Computed values

We ran PBE on ordered Zn₀.₅Cd₀.₅Te [R3m] (+0.75% (0001) biaxial strain) and found that its a is 4.553 Å, its lattice parameter c is 44.33 Å, its density is 5.420 g/cm3, its mean NN distance is 2.744 Å, its shortest center-to-vertex distance in the Zn coordination polyhedron is 2.674 Å and its d_max from Zn to its first coordination shell is 2.750 Å.
When ordered Ge₀.₂₅Si₀.₇₅O₂ [C2/m] (P = 4 GPa) is calculated with PBEsol, the a is 8.438 Å, the unit-cell edge length b is 5.459 Å, the lattice parameter c is 4.232 Å, the density is 4.854 g/cm3, the mean NN distance is 1.774 Å and the shortest center-to-vertex distance in the O coordination polyhedron is 1.759 Å.
When ordered In₀.₅Ga₀.₅AlO₃ [R3] is calculated with PBEsol, the a is 5.035 Å, the lattice parameter c is 13.43 Å, the density is 5.654 g/cm3 and the mean NN distance is 1.922 Å.
We ran PBEsol on Fe₃Co₂ [I4/mmm] (+1.5% (001) biaxial strain) and found that its a is 2.841 Å, its lattice parameter c is 13.81 Å, its density is 8.504 g/cm3, its mean NN distance is 2.435 Å, its shortest center-to-vertex distance in the Co coordination polyhedron is 2.434 Å and its d_max from Co to its first coordination shell is 2.436 Å.
When Zr₃Ti₄N₇ [Immm] (-3% (100) biaxial strain) is calculated with PBE, the a is 3.176 Å, the unit-cell edge length b is 4.297 Å, the lattice parameter c is 21.19 Å, the density is 6.468 g/cm3, the mean NN distance is 2.134 Å and the shortest center-to-vertex distance in the Ti coordination polyhedron is 2.121 Å.
Experiment gives Hf0.5Ti0.5O2 (Pbcn) a density of 7.21 g/cm³. We ran LDA on ordered Hf₀.₅Ti₀.₅O₂ [I4̄m2] and found that its a is 3.854 Å, its lattice parameter c is 9.965 Å, its density is 6.515 g/cm3, its mean NN distance is 1.963 Å, its shortest center-to-vertex distance in the Ti coordination polyhedron is 1.952 Å and its d_max from Ti to its first coordination shell is 1.961 Å.
When Ru₅Si₃ [Pbam] (+1.2% strain applied along the [001] axis) is calculated with LDA, the a is 5.158 Å, the unit-cell edge length b is 9.697 Å, the lattice parameter c is 4.043 Å, the density is 9.684 g/cm3, the mean NN distance is 2.415 Å and the shortest center-to-vertex distance in the Si coordination polyhedron is 2.354 Å.
We ran PBE on EuTa₂O₆ [P4/mmm] (-0.8% (001) biaxial strain) and found that its a is 3.935 Å, its lattice parameter c is 8.043 Å, its density is 8.130 g/cm3, its mean NN distance is 2.056 Å, its shortest center-to-vertex distance in the O coordination polyhedron is 1.926 Å and its d_max from O to its first coordination shell is 2.095 Å.
We ran r2SCAN on Nb₂V₂CN₃ [Imm2] and found that its a is 2.888 Å, its unit-cell edge length b is 11.03 Å, its lattice parameter c is 4.967 Å, its density is 7.173 g/cm3, its mean NN distance is 2.115 Å and its shortest center-to-vertex distance in the Nb coordination polyhedron is 2.124 Å.
We ran PBE+D3(BJ) on BiSb₃Te₆ [R3m] and found that its a is 4.301 Å, its lattice parameter c is 59.66 Å, its density is 6.983 g/cm3 and its mean NN distance is 3.049 Å.
We ran PBE on MnFePdNi5 [Amm2] and found that its a is 3.612 Å, its unit-cell edge length b is 7.242 Å, its lattice parameter c is 7.278 Å, its density is 8.909 g/cm3, its mean NN distance is 2.500 Å and its shortest center-to-vertex distance in the Ni coordination polyhedron is 2.469 Å.
We ran PBEsol on ordered Sc₀.₅Ga₀.₅N [R3m] (P = 1.5 GPa) and found that its a is 3.294 Å, its lattice parameter c is 16.23 Å, its density is 4.662 g/cm3, its mean NN distance is 1.982 Å and its ⟨d_NN⟩ (Ga site, 4-fold coordination) is 1.986 Å.
When K₄ZnCSe [R3m] (-1% (0001) biaxial strain) is calculated with PBE, the a is 5.480 Å, the lattice parameter c is 25.49 Å, the density is 2.350 g/cm3, the mean NN distance is 2.689 Å, the shortest center-to-vertex distance in the K coordination polyhedron is 2.839 Å and the d_max from K to its first coordination shell is 4.078 Å.
When Cr₆Ni₁₆Si₇ G phase is calculated with PBE, the a is 11.00 Å.
We ran PBE on ordered NiGe₀.₂₅Si₀.₇₅ [R3] and found that its a is 6.434 Å, its lattice parameter c is 8.014 Å, its density is 6.790 g/cm3, its mean NN distance is 2.384 Å, its shortest center-to-vertex distance in the Ge coordination polyhedron is 2.452 Å and its d_max from Ge to its first coordination shell is 2.500 Å.
We ran PBE on ordered Si₀.₅Ge₀.₅C₇ [Imm2] (-0.75% (100) biaxial strain) and found that its a is 5.388 Å, its unit-cell edge length b is 5.417 Å, its lattice parameter c is 7.709 Å, its density is 3.969 g/cm3, its mean NN distance is 1.593 Å and its shortest center-to-vertex distance in the Si coordination polyhedron is 1.748 Å.
We ran PBEsol on KLiNb2O6 [R32] and found that its a is 5.471 Å, its lattice parameter c is 13.74 Å, its density is 4.585 g/cm3 and its mean NN distance is 2.066 Å.
In experiments on unstrained ScFeGe (P-62m), a = 6.547 Å. When ScFeGe [P6̄2m] (-0.8% strain applied along the [0001] axis) is calculated with PBE, the a is 6.497 Å, the lattice parameter c is 3.934 Å, the density is 6.007 g/cm3, the mean NN distance is 2.580 Å, the shortest center-to-vertex distance in the Fe coordination polyhedron is 2.464 Å and the d_max from Fe to its first coordination shell is 2.575 Å.
We ran r2SCAN on Sr2ZrTiO6 [I4/m] (-1% uniaxial strain along [001]) and found that its a is 5.659 Å, its lattice parameter c is 8.023 Å, its density is 5.304 g/cm3, its mean NN distance is 2.100 Å, its shortest center-to-vertex distance in the Ti coordination polyhedron is 1.946 Å and its d_max from Ti to its first coordination shell is 1.969 Å.
When NaGaO2 (β-NaFeO2 type, Pna21) is measured, the density is 3.91 g/cm³. When NaGaO2 [R-3m] is calculated with PBEsol, the a is 2.990 Å, the lattice parameter c is 16.02 Å, the density is 5.009 g/cm3 and the mean NN distance is 2.109 Å.
We ran PBEsol on Hf2NbVO8 [Cmm2] (-3% uniaxial strain along [100]) and found that its a is 6.476 Å, its unit-cell edge length b is 6.705 Å, its lattice parameter c is 6.286 Å, its density is 7.650 g/cm3, its mean NN distance is 1.980 Å and its shortest center-to-vertex distance in the O coordination polyhedron is 1.934 Å.
In the lab, unstrained Nb4N3 (γ, I4/mmm) shows a = 4.386, c = 8.683 Å. In the lab, unstrained NbN0.75 (alloy, tetragonal, I4/mmm) shows a density of 8.32 g/cm³ (300 K, 42.9 at.% N). We ran PBEsol on γ-Nb4N3 [I4/mmm] (+3% biaxial strain in the (001) plane) and found that its a is 4.483 Å, its lattice parameter c is 8.460 Å, its density is 8.081 g/cm3, its mean NN distance is 2.130 Å, its shortest center-to-vertex distance in the Nb coordination polyhedron is 2.115 Å and its d_max from Nb to its first coordination shell is 2.242 Å.
When LaYO3 [P3m1] (+1% uniaxial strain along [0001]) is calculated with PBEsol, the a is 3.771 Å, the lattice parameter c is 17.87 Å, the density is 6.243 g/cm3, the mean NN distance is 2.332 Å, the shortest center-to-vertex distance in the Y coordination polyhedron is 2.224 Å and the d_max from Y to its first coordination shell is 2.557 Å.
When CoZn₃O₄ [Pm] is calculated with PBEsol, the a is 5.213 Å, the unit-cell edge length b is 3.207 Å, the lattice parameter c is 5.588 Å, the density is 5.673 g/cm3, the mean NN distance is 1.956 Å and the angle β between the conventional lattice vectors a and c is 90.00 degrees.